According to PET-OMat-S (machine-learned potential), Sn2Si5 in Imma has a cell volume per atom of 23.8 Å3/atom.
At the PBE+D3(BJ) level, beta-AgI in P63mc (started as wurtzite) shows a cell volume per atom of 34.3 Å3/atom. Experimentally, it has a volume of 34.03 Å³/atom (diffraction).